Computed values

| compound | space group | system | method | volume per atom [Å3/atom] | experiment |
|---|---|---|---|---|---|
| orthorhombic InAuO | Cmme, no. 67 | at 6 gigapascals | DFT-PBE | 18.7 | - |
| tetragonal ordered Hf0.25Ti0.25Zr0.5O2 | I-42m, no. 121 | - | PET-OMAD-S+D3(BJ) (machine-learned potential) | 10.6 | - |
| titania-II | - | - | DFT-PBEsol | 10.1 | TiO2 (P42/mnm): volume = 10.39 Å³/atom (300 K, diffraction) |
| monoclinic ordered Si0.5Ge2.5N4 | Pm, no. 6 | - | PET-OMat-S (machine-learned potential) | 12.3 | - |
| GeSn2N4 | Pm | - | PET-OMat-S (machine-learned potential) | 15.3 | - |
| trigonal CrNiSe2 | P-3m1, no. 164 | - | PET-OMat-S (machine-learned potential) | 16.7 | - |
| WMoS2Se2 | Pm | +3% uniaxial strain along [100] | GFN1-xTB (tight binding) | 18.4 | - |
| zinc-blende GaAs | F-43m | +3% uniaxial strain along [110] | PBE+D3(BJ) | 23.2 | unstrained GaAs (F-43m): volume = 22.59 Å³/atom (diffraction) |
| GeAl | Cmmm | - | DFT-PBEsol | 17.4 | - |
| orthorhombic ordered PbHf0.5Ti0.5O3 | Imm2, no. 44 | - | PBE+U | 13.7 | - |
| trigonal InGaAlP3 | P3m1, no. 156 | -0.75% axial strain in the [1-100] direction | DFT-PBE | 22.5 | - |
| orthorhombic SnGe2C3 | Imm2, no. 44 | - | DFT-PBEsol | 13.1 | - |
| B2 nickel monoaluminide | Pm-3m, no. 221 | +2.4% axial strain in the [001] direction | EAM (force field) | 11.4 | unstrained NiAl (Pm-3m): volume = 11.96 Å³/atom (diffraction) |
| cubic CoNiCuGa | F-43m, no. 216 | - | MACE-MPA-0 (machine-learned potential) | 11.8 | - |
| tetragonal NbZr3O8 | P-4m2, no. 115 | - | PET-OMAD-S (machine-learned potential) | 10.9 | - |
| HfWN2 | P-6 | +1.5% biaxial strain in the (0001) plane | DFT-PBEsol | 11.6 | - |
| rhombohedral AgNbWO6 | R3, no. 146 | - | DFT-PBE | 13.4 | - |
| CoNi3 | R-3m | -1.5% biaxial strain in the (0001) plane | DFT-PBEsol | 10.2 | - |
| rhombohedral ordered Ge0.25Si0.75O2 | R3m, no. 160 | - | DFT-PBEsol | 18.2 | - |
| trigonal MoNbN2 | P321, no. 150 | - | MACE-MPA-0 (machine-learned potential) | 11.1 | - |
| orthorhombic WPdSi | Pnma, no. 62 | - | DFT-PBE | 14.8 | - |
| trigonal ordered CdS0.5Se0.5 | P3m1, no. 156 | at 1.5 gigapascals | DFT-PBEsol | 25.8 | - |
| Al2BP3 | P3m1 | - | DFT (r2SCAN) | 17.6 | - |
| trigonal ordered MoS1.25Se0.75 | P3m1, no. 156 | under biaxial strain of -1.2% in the (0001) plane | PET-OMat-S+D3(BJ) (machine-learned potential) | 17.9 | - |
| hexagonal ordered Ge0.75Si0.25 | P-6m2, no. 187 | +2% axial strain in the [0001] direction | DFT-PBEsol | 22.5 | - |
| Si7Ge | P-43m | -2.4% biaxial strain in the (001) plane | DFT (r2SCAN) | 19.8 | - |
| TiNbGe2Si2 | F222 | +2% uniaxial strain along [010] | PET-MAD-S 1.6 (machine-learned potential) | 15.3 | - |
| trigonal ordered W0.25Mo0.75SSe | P3m1, no. 156 | - | PBE+D3(BJ) | 18.5 | - |
| Sb2Se2Te | R3m | - | PET-MAD-S 1.6+D3(BJ) (machine-learned potential) | 28.9 | volume = 28.79 Å³/atom (diffraction) |
| monoclinic ordered Ta1.5Nb0.5O5 | Pm, no. 6 | - | SevenNet-l3i5+D3(BJ) (machine-learned potential) | 14.1 | - |
| rhombohedral ordered In0.75Ga0.25P | R3m, no. 160 | - | GFN1-xTB (tight binding) | 25.3 | - |
| orthorhombic niobia | Pmm2, no. 25 | under biaxial strain of -1.6% in the (010) plane | PET-OMat-S (machine-learned potential) | 12.8 | unstrained Nb2O5 (C2/c): volume = 11.91 Å³/atom (diffraction) |